First-principles data

r2SCAN+rVV10 predicts that monoclinic K3LuI6 (space group C2) has an E_f of -1.6 eV/atom.
r2SCAN meta-GGA predicts that tetragonal LiLuO2 (space group I4_1/amd) has a high-frequency dielectric constant ε∞ (r2SCAN) of 3.62.
DFT (PBE) predicts that tetragonal Ag2SmO4 (space group I4_1/a) has a mass per unit volume of 7.61 g/cm³, a decomposition energy ΔEd (compound minus competing phases) of -8 meV/atom and an electronic density of states at the Fermi level N(EF) of 0.64 per eV per atom.
r2SCAN meta-GGA predicts that vacancy-ordered double perovskite Rb2SnCl6 (space group Fm-3m) has an E_f of -1.8 eV/atom. In experiments on it, the formation enthalpy is -1529 kJ/mol (powder, 298 K, solution calorimetry).
DFT (PBE) predicts that tetragonal TaCrCo2As2 (space group I-42d) has a magnetic moment of 0.5 μB/atom.
r2SCAN meta-GGA predicts that monoclinic CrNiRh (space group C2/c) has a maximum atomic magnetic moment μ_max of 2.54 μB, a spontaneous magnetization of 0.00 T, a magnitude of the spin polarisation P at the Fermi energy of 0.0 % and an energetic preference for ferromagnetism over the lowest-lying alternative ordering of -229 meV per magnetic atom.
r2SCAN meta-GGA predicts that orthorhombic NaClO4 has a mean atomic volume of 13 Å³ per atom. As measured, it has a volume of 13.58 Å³/atom (diffraction).
r2SCAN meta-GGA gives Ca4Gd3I17 (space group Cm) (remark: the magnetic order is undecided) a magnetic moment of 0.9 μB/atom.
DFT (PBE) gives rhombohedral NiPtCl6 (space group R-3) a magnetic moment of 0.0 μB/atom.
HSE06 hybrid DFT gives orthorhombic CaRh2O4 (space group Pnma) an E_f of -1.6 eV/atom.
r2SCAN+U+rVV10 predicts that K3Mo2Cl9 (space group P63/m) has a maximum atomic magnetic moment μ_max of 2.04 μB, a spontaneous magnetization of 0.00 T and an energetic preference for ferromagnetism over the lowest-lying alternative ordering of -62 meV per magnetic atom.
r2SCAN+U gives Ac2Ni2O5 (space group Pbam) a mass per unit volume of 8.92 g/cm³ and a decomposition energy ΔEd (compound minus competing phases) of 49 meV/atom.
r2SCAN meta-GGA gives monoclinic Pt3VO8 (space group C2/m) a maximum atomic magnetic moment μ_max of 0.82 μB, a spontaneous magnetization of 0.00 T and an energetic preference for ferromagnetism over the lowest-lying alternative ordering of -18 meV per magnetic atom.
r2SCAN meta-GGA predicts that tetragonal Sc2CoGa8 (space group P4/mmm) has a magnetic moment of 0.0 μB/atom.
r2SCAN meta-GGA predicts that CeIrGa (space group P-62m) has a mean atomic volume of 19 Å³ per atom.
r2SCAN meta-GGA gives stannite Cu2ZnSnSe4 a magnetic moment of 0.0 μB/atom.
DFT (PBE) gives cubic Sc3BiN (space group Pm-3m) an E_f of -1.0 eV/atom.
r2SCAN meta-GGA gives cubic ScFe2 (space group Fd-3m) a mean atomic volume of 15 Å³ per atom. Experimentally, it has a volume of 14.53 Å³/atom (diffraction).
r2SCAN meta-GGA predicts that cubic CoAsS (space group P2_13) has a mass per unit volume of 6.41 g/cm³, a decomposition energy ΔEd (compound minus competing phases) of 12 meV/atom and an energy of cohesion of 3.99 eV/atom. When CoAsS (P213) is measured, the density is 6330 kg/m³ (cobaltite).
r2SCAN meta-GGA gives cubic Np2Ni13Rh8B6 (space group Fm-3m) a mean atomic volume of 11 Å³ per atom.
r2SCAN+rVV10 gives orthorhombic NaC10 (space group Cmmm) a mean atomic volume of 11 Å³ per atom.
r2SCAN meta-GGA predicts that cubic Mn2Ga2O7 (space group Fd-3m) has a mass per unit volume of 5.79 g/cm³, a decomposition energy ΔEd (compound minus competing phases) of 205 meV/atom and an energy of cohesion of 4.75 eV/atom.
r2SCAN meta-GGA gives Pd2GaSn (space group P21/m) a magnetic moment of 0.0 μB/atom.
r2SCAN+rVV10 gives cubic CsRbKSb (space group F-43m) an E_f of -0.6 eV/atom.
r2SCAN meta-GGA predicts that BaRuO4 (space group I-42m) has a magnetic moment of 0.0 μB/atom.
r2SCAN meta-GGA predicts that monoclinic Rb2VO2(AsO4) (space group P2_1) has a modulus of rigidity (G) of 10 GPa and an E of 26 GPa.
HSE06+D3 gives tetragonal UNBr (space group P4/nmm) a calculated band gap Eg of 1.0 eV.
r2SCAN meta-GGA predicts that Mg3Ti6C2N7 (space group I41/a) has an E_f of -1.4 eV/atom.
r2SCAN meta-GGA predicts that hexagonal Li7Fe2N3 (space group P6/mmm) has a mass per unit volume of 2.57 g/cm³, a decomposition energy ΔEd (compound minus competing phases) of 47 meV/atom, an energy of cohesion of 3.28 eV/atom and an electronic density of states at the Fermi level N(EF) of 0.04 per eV per atom.
r2SCAN meta-GGA predicts that tetragonal Ba2SiP4 (space group I-42d) has an E_f of -1.0 eV/atom.
DFT (PBE) gives Co2MnSn (space group Fm-3m) a mass per unit volume of 9.02 g/cm³, an energy of cohesion of 4.36 eV/atom and an electronic density of states at the Fermi level N(EF) of 0.34 per eV per atom.
HSE06 hybrid DFT predicts that trigonal Bi2ThSe5 (space group P-3m1) has a calculated minimum direct band gap of 1.24 eV.